Computed values

At the PBE0 level, In2B3N5 (space group Cm) shows a calculated widest gap near the Fermi level of 2.034 eV and a calculated gap between filled and empty levels of 2.034 eV. At the hybrid DFT (HSE06) level, a neutral Al vacancy defect (Vac_Al) in Sc6Al2CN (space group Fm-3m) (40-atom supercell, referenced to the pure elements) (remark: doubtful: it includes the strain energy of another functional's geometry) shows a formation energy of 4.47 eV. At the DFT (LDA) level, ZrTaPtGe2 (space group Cm) shows a density of states within about 0.4 eV of the Fermi level of 0.487 states/eV per atom. At the PBE0 level, a substitutional Na impurity at the Zr site (Na_Zr) (8-fold site) in Zr3GeO8 (space group I-42m) (sublattice concentration 1/6) shows a calculated widest gap near the Fermi level of 3.118 eV, a calculated gap between filled and empty levels of 0.995 eV, a net spin moment of the cell of 3 μB and a largest spin moment on one atom of 0.730 μB. At the r2SCAN+rVV10 level, Al2PBi (space group I-42d) shows a calculated widest gap near the Fermi level of 1.135 eV and a calculated gap between filled and empty levels of 1.135 eV. At the mBJ level, a substitutional I impurity at the S site (I_S) (site 2 of 3) in zirconium trisulphide (space group P21/m) (sublattice concentration 1/24) (remark: doubtful) shows a calculated widest gap near the Fermi level of 0.265 eV. In the lab, undoped ZrS3 (P21/m) shows a band gap of 1.91 eV. According to MS0, a substitutional Nb impurity at the Si site (Nb_Si) (site 1 of 2) in silicon(IV) oxide (space group C2/c) (sublattice concentration 1/18) has a calculated widest gap near the Fermi level of 3.836 eV and a calculated gap between filled and empty levels of 1.598 eV. Measurements on undoped SiO2 (hexagonal, P3121) find a band gap of 8.9 eV (direct). According to MACE-MPA-0 (machine-learned potential), Ti6SiC2 (space group P-6) has a volume of 12.6 Å³ per atom. At the DFT (LDA) level, SrZn2F6 (space group C2/m) shows a bulk modulus of 67 GPa. At the HSEsol level, the (10-10) face of MgYAl4 (space group P-3m1) (4.8-Å-thick slab) shows a calculated band gap of 0.00 eV. According to DFT (PBEsol), the (100) surface of SrCuGaSi2 (space group I-4m2) (6.4 Å film) has a work function of 3.90 eV. At the DFT (r2SCAN) level, Co2Ni3 (space group I4/mmm) shows a magnetic moment of 1.17 μB per atom. According to DFT (r2SCAN), the (010) face of Mn2HfWO8 (space group Cmmm) (10.5-Å-thick slab) (remark: not the ground state) has a surface energy of 0.35 J/m². At the DFT (PBEsol) level, Al substituting for Si in Cu2FeSiSe4 (space group Fmm2) (1 in 4) shows a lattice constant a of 7.724 Å, a lattice constant b of 7.761 Å, a lattice constant c of 10.93 Å, a mean distance from the doped site to its 4 nearest neighbours of 2.398 Å and a change in volume per atom of 0.614 %. According to DFT (r2SCAN), a substitutional Zn impurity at the Mn site (Zn_Mn) in MnGe2 (space group I4/mcm) (sublattice concentration 1/8) (remark: doubtful: the cells may differ in a second way, such as a distortion that only some of them made, so their differences needn't come from the stated change) has a lattice constant a of 6.034 Å, a lattice constant c of 5.056 Å, a mean distance from the doped site to its 10 nearest neighbours of 2.698 Å and a change in volume per atom of 2.574 %. At the r2SCAN+SOC level, a neutral Rh vacancy defect (Va_Rh) (next to 2 Ga, 8 Rh and 2 V) in VRh6Ga (space group P4/mmm) (supercell size: 32 atoms) shows a density of states within about 0.4 eV of the Fermi level of 0.883 states/eV per atom.